Simulation summary

Compound & Space group & System & Method & Atomic volume [A^3/atom] & measured \\
\hline
SrPdIrGe2 & I-4m2 & - & GGA-PBEsol & 18.9 & - \\
SrCa2Ni3Si6 & C2/m & - & GGA-PBEsol & 17.5 & - \\
Ba4InGa5Si2 & Imm2 & - & HSE & 29.0 & - \\
Sc2PtAg & P4/mmm & - & HSE12s & 19.1 & - \\
PdAg & Pm-3m & - & LDA & 15.1 & - \\
CsAgPbF6 & P312 & - & r²SCAN+SOC & 22.5 & - \\
In2CO & I-42d & - & HSE & 16.3 & - \\
Sb2Se2Te & R3m & -1.2% uniaxial strain along [1-100] & SevenNet-l3i5+D3(BJ) (machine-learned potential) & 27.6 & unstrained Sb2Se2Te (R3m): volume 28.79 Å³/atom (diffraction) \\
WC-type zirconium monosulfide & - & - & rMS-RPBEl & 17.9 & ZrS (P4/nmm): volume 19.88 Å³/atom (diffraction) \\
VCo & Cmmm & - & GGA-PBEsol & 11.3 & - \\
CsRbGeF4Br2 & I-4m2 & - & r²SCAN & 27.0 & - \\
In3GaSeS3 & Pm & - & HSE & 25.8 & - \\
InGa6P7 & R3m & +2% biaxial strain in the (0001) plane & r²SCAN & 21.7 & - \\
Cu4Al3GaGe4 & I4mm & - & AM05 & 15.5 & - \\
FeAuNi & I4mm & - & GGA-PBEsol & 13.0 & - \\
Al3As2Sb & Imm2 & - & PET-OMat-S (machine-learned potential) & 25.6 & - \\